Calculations on tetragonal B5N2P2As in I-4m2 with hybrid DFT (HSE06) yield a lattice constant a of 2.989 Å, a lattice constant c of 21.26 Å, a density of 3.827 g/cm³, a mean distance to the nearest neighbour of 1.793 Å, a shortest distance from As to its first shell of neighbours of 1.975 Å and a longest distance from As to its first shell of neighbours of 1.975 Å. Calculations on tetragonal Hf3Si2 in P4/mbm (-1% (001) biaxial strain) with DFT (r2SCAN) yield a lattice constant a of 6.929 Å, a lattice constant c of 3.691 Å, a density of 11.09 g/cm³, a mean distance to the nearest neighbour of 2.603 Å, a shortest distance from Si to its first shell of neighbours of 2.423 Å and a longest distance from Si to its first shell of neighbours of 2.786 Å. When unstrained Hf3Si2 (P4/mbm) is measured, a = 6.988, c = 3.675 Å (X-ray diffraction). When unstrained Hf3Si2 (U3Si2 type, P4/mbm) is measured, the density is 10.92 g/cm³.